DFT results

Compound	Space group	System	Functional	Remark	Result	experimental value
ClO₃SeSm	Pnma, no. 62	Y_Sm, 1 of 4 replaced	HSEsol	doubtful	computed maximum bandgap in the neighbourhood of the Fermi energy 3.736 eV	-
CuORb	I4/mmm, no. 139	-	hybrid DFT (HSE06)	-	computed maximum bandgap in the neighbourhood of the Fermi energy 2.775 eV; computed electronic gap between occupied and empty levels 2.775 eV	-
BiHf₂InPt₂	I4̄2d, no. 122	-	hybrid DFT (HSE06)	-	computed maximum bandgap in the neighbourhood of the Fermi energy 1.077 eV; computed electronic gap between occupied and empty levels 1.077 eV	-
BaTiO3	Amm2	-	AK13	-	computed maximum bandgap in the neighbourhood of the Fermi energy 2.703 eV; computed electronic gap between occupied and empty levels 2.703 eV	BaTiO3 (P4mm): band gap 3.3 eV (n-type)
ordered Mg₀.₈₇₅Zn₀.₁₂₅O	Pmmm, no. 47	-	hybrid DFT (HSE06)	-	computed maximum bandgap in the neighbourhood of the Fermi energy 5.742 eV; computed electronic gap between occupied and empty levels 5.742 eV	-
F₃Ge₃O₄P	P1, no. 1	-	hybrid DFT (HSE06)	-	computed maximum bandgap in the neighbourhood of the Fermi energy 5.399 eV; computed electronic gap between occupied and empty levels 5.399 eV; Hill shear modulus 7.55 GPa; E_VRH 17.73 GPa; ν_VRH 0.175	-
Zn3S2Te	Cc	Br substituting for S (site 1 of 2), 1 in 12	hybrid DFT (HSE06)	-	computed maximum bandgap in the neighbourhood of the Fermi energy 2.385 eV; computed electronic gap between occupied and empty levels 0.000 eV	-
monoclinic wolframite NbO₄Sc	-	Mo_Sc, 1 of 4 replaced	DD-r²SCANH	-	computed maximum bandgap in the neighbourhood of the Fermi energy 3.038 eV; computed electronic gap between occupied and empty levels 3.038 eV; total magnetization of the cell 3 μB; largest on-site spin moment 1.938 μB	NbO4Sc (P2/c): optical gap 4.8 eV (from a fit with excitons, not a Tauc plot, at room temperature, by diffuse reflectance, on a powder)
HfO₁₀Sc₄Ti	Cm, no. 8	V_Sc⁰ (site 3 of 4), 48-atom supercell	hybrid DFT (HSE06)	-	computed maximum bandgap in the neighbourhood of the Fermi energy 2.622 eV; computed electronic gap between occupied and empty levels 0.187 eV; total magnetization of the cell 3 μB; largest on-site spin moment 0.812 μB	-
Cd₃Mg₂S₃Te₂	Cm, no. 8	-	TM	-	computed maximum bandgap in the neighbourhood of the Fermi energy 0.352 eV; computed electronic gap between occupied and empty levels 0.352 eV	-
Bi₂F₈Ni	-	Sn_Bi in a sheet, 1 of 6 replaced	hybrid DFT (HSE06)	not the ground state	computed maximum bandgap in the neighbourhood of the Fermi energy 2.160 eV; computed electronic gap between occupied and empty levels 1.876 eV; total magnetization of the cell 7 μB; largest on-site spin moment 1.796 μB	-
Na2AgPO4	I-42m	neutral P vacancy, 32-atom cell	vdW-DF-cx	-	computed maximum bandgap in the neighbourhood of the Fermi energy 0.874 eV; computed electronic gap between occupied and empty levels 0.136 eV	-
ordered W₀.₅Mo₀.₅Se₂	R3m, no. 160	P_Se (site 4 of 4), 1 of 16 replaced	rVV10	-	computed maximum bandgap in the neighbourhood of the Fermi energy 0.581 eV; computed electronic gap between occupied and empty levels 0.000 eV	W0.5Mo0.5Se2 (monolayer, P63/mmc): optical gap 1.65 eV (monolayer, 12 K, photoluminescence)
ordered Mg₀.₇₅Hg₀.₂₅Se	Pmn2₁, no. 31	Zn_Hg, 1 of 4 replaced	vdW-DF-cx	-	computed maximum bandgap in the neighbourhood of the Fermi energy 1.938 eV; computed electronic gap between occupied and empty levels 1.938 eV	-
F₆InNaTi	P312, no. 149	V_F⁰, 27-atom supercell	DFT (r2SCAN)	-	computed maximum bandgap in the neighbourhood of the Fermi energy 2.539 eV; computed electronic gap between occupied and empty levels 0.000 eV	-
Sb2SSe2	R3m	Cl substituting for S, 1 in 7	HSE06+D3(BJ)	-	computed maximum bandgap in the neighbourhood of the Fermi energy 0.544 eV; computed electronic gap between occupied and empty levels 0.000 eV	Sb2SSe2 (alloy, Pnma): band gap 1.25 eV (nanostructure, optical absorption)
Ruddlesden-Popper Ba₂O₄Zr	-	Ir_Zr, 1 of 5 replaced	MS0	-	computed maximum bandgap in the neighbourhood of the Fermi energy 2.344 eV; computed electronic gap between occupied and empty levels 0.000 eV	-
MgTl2SnS4	I-42m	-	DFT-PBEsol	-	computed maximum bandgap in the neighbourhood of the Fermi energy 0.616 eV; computed electronic gap between occupied and empty levels 0.616 eV	-
CN	Pnnm, no. 58	-	hybrid DFT (HSE06)	-	computed maximum bandgap in the neighbourhood of the Fermi energy 5.358 eV; computed electronic gap between occupied and empty levels 5.358 eV	-
ordered GaP₀.₈₇₅As₀.₁₂₅	P3m1, no. 156	-	WC	-	computed maximum bandgap in the neighbourhood of the Fermi energy 1.002 eV; computed electronic gap between occupied and empty levels 1.002 eV	-
YScN2	P-3m1	neutral N vacancy (next to 3 Sc and 3 Y), 48-atom cell	HLE17	-	computed maximum bandgap in the neighbourhood of the Fermi energy 0.673 eV; computed electronic gap between occupied and empty levels 0.000 eV	-
MnS₂	-	ultrathin sheet	HISS	-	computed maximum bandgap in the neighbourhood of the Fermi energy 0.688 eV; computed electronic gap between occupied and empty levels 0.688 eV; largest on-site spin moment 3.545 μB	-
GeSe₂	I4̄2d, no. 122	Si_Ge, 1 of 16 replaced	DFT-PBEsol	-	computed maximum bandgap in the neighbourhood of the Fermi energy 1.345 eV; computed electronic gap between occupied and empty levels 1.345 eV	undoped GeSe2 (amorphous): optical gap 2.24 eV (298 K, approximate)
gamma-GeMg₂O₄	-	Si_O, 1 of 32 replaced	GW (G0W0 from r²SCAN)	-	computed maximum bandgap in the neighbourhood of the Fermi energy 2.509 eV; computed electronic gap between occupied and empty levels 2.509 eV	GeMg2O4 (spinel, Fd-3m): optical gap 5.1 eV (film, spectroscopic ellipsometry)